First-principles data

Ga3BN4 (space group P6_3mc, hexagonal) by PET-MAD-S 1.6 (machine-learned potential) → volume 9.8 Å³ per atom
Nb2Ni (space group I4/mcm, tetragonal), (100)-plane biaxial strain: +0.8% by MACE-MPA-0 (machine-learned potential) → volume 16.1 Å³ per atom
Hg4SSeTe2 (space group I-42m, tetragonal), uniaxial strain ε = +1.2% along [110] by optB88-vdW → volume 32.5 Å³ per atom
A15 V3Au by PBEsol → volume 13.9 Å³ per atom; vs measured: V3Au (Pm-3m): volume 15.57 Å³/atom (diffraction)
AgPS (space group Pnma, orthorhombic), (001) biaxial strain, ε_∥ = +2.4%, ε_⊥ = 0 by PET-OMAD-S (machine-learned potential) → lowest optical phonon at the zone centre (negative if imaginary) 26.96 cm⁻¹
MgTiF6 (magnesium hexafluorotitanate) (space group Fm-3m, cubic) by mBEEF (remark: doubtful) → electron effective mass 6.64 electron masses
ordered Ba0.75Ca0.25 (space group Cmmm, orthorhombic) by r2SCAN → volume 59.0 Å³ per atom
MgS2 (space group Pa-3, cubic) by PBEsol → mean electronic relative permittivity 5.950, long-wavelength refractive index (mean over directions) 2.439, birefringence (extraordinary less ordinary index) 0.000
Pt2Pd2Mg (space group Immm, orthorhombic) by r2SCAN → lattice constant a 2.797 Å, lattice constant b 3.932 Å, lattice constant c 13.83 Å, density 13.70 g/cm³, mean distance to the nearest neighbour 2.743 Å, mean distance from Mg to its 12 nearest neighbours 2.776 Å
BaMg2P2O8 (space group P-3) by MACE-MPA-0 (machine-learned potential) → formation energy -2.89 eV per atom
Sr2Sn (space group Fm-3m, cubic), at 4 GPa by PET-MAD-S 1.6 (machine-learned potential) → volume 37.6 Å³ per atom; vs measured: Sr2Sn (Pnma) at ambient pressure: volume 37.94 Å³/atom (diffraction)
Sr6Bi3IBr2 (space group C2/m, monoclinic), (001)-plane biaxial strain: +1.5% by PBEsol (remark: without LO-TO splitting) → highest zone-center phonon 130 cm⁻¹
hexagonal magnesium diboride, uniaxial strain ε = +1.5% along [11-20] by PBEsol → volume 9.6 Å³ per atom; vs measured: unstrained MgB2 (P6/mmm): volume 9.68 Å³/atom (diffraction)
Ga4AlSb4As (space group I-4m2, tetragonal) by MS0 → hole mass (harmonic mean over directions) 0.082 m_e
Ca2GeSiN4 (space group I-4, tetragonal) by MN12-SX → computed band gap 5.09 eV
Li2LaRhO4 (space group P2/m, monoclinic) by PBEsol → formation energy -1.95 eV per atom
Cu5SnSb (space group P4/mmm, tetragonal) by PBEsol → volume 15.3 Å³ per atom
SrBi2HfO6 (space group R3, rhombohedral), at 6 GPa by r2SCAN → volume 14.7 Å³ per atom
TiMoGeSi3 (space group C2) by r2SCAN → density of states within about 0.2 eV of the Fermi level 0.346 states/eV per atom, Drude plasma energy (mean over directions) 3.166 eV, resistivity times mean free path, ρλ (mean over directions) 22.43 10⁻¹⁶ Ω m²
Sr4SbTe2Cl (space group I4/mmm, tetragonal) by SevenNet-0+D3(BJ) (machine-learned potential) → volume 35.4 Å³ per atom
Sr2CuO2F2 (space group I4/mmm, tetragonal) by PBEsol (remark: without LO-TO splitting) → highest zone-center phonon 475 cm⁻¹
PdAuIn2 (space group P4/mmm, tetragonal), at 10 GPa by r2SCAN (remark: without LO-TO splitting) → highest zone-center phonon 174 cm⁻¹
Hf2CrIn (space group P4/mmm) by PET-OMat-S (machine-learned potential) → bulk modulus 107 GPa
Ti6FeRuRh4 (space group I4/mmm, tetragonal) by HSEsol → density of states within about 0.4 eV of the Fermi level 0.454 states/eV per atom, energy of mixing from Ti3FeRh2 and Ti3RuRh2 in the P4/mmm structure 3.448 meV/atom
Sn2TiO4 (space group P-3m1) by HSE06 → volume 17.0 Å³ per atom
Nd2O3 (space group C2/m) by mBEEF → volume 15.1 Å³ per atom; vs measured: Nd2O3 (P321): volume 15.35 Å³/atom (diffraction)
Cu4Sn (space group I4/m, tetragonal) by PBEsol → volume 13.3 Å³ per atom
Fe3N2 (space group I4/mmm), +1.5% uniaxial strain along [100] by LDA (VWN) (remark: not the ground state) → magnetic moment 0.00 μB per atom
Sn2S2SeTe (space group P3m1, trigonal), uniaxial strain ε = -1% along [1-100] by r²SCAN+rVV10 → computed band gap 0.00 eV
BaCa2SrNb2O9 (space group P-3m1, trigonal) by PBEsol → electron effective mass 0.80 electron masses
B7P2Bi3Sb2 (space group R3m, rhombohedral), at 7.5 GPa by SevenNet-l3i5 (machine-learned potential) → lowest optical phonon at the zone centre (negative if imaginary) 36.80 cm⁻¹
Sr2SnS3 (space group C2/c) by r2SCAN (remark: doubtful) → hole mass (harmonic mean over directions) 0.562 m_e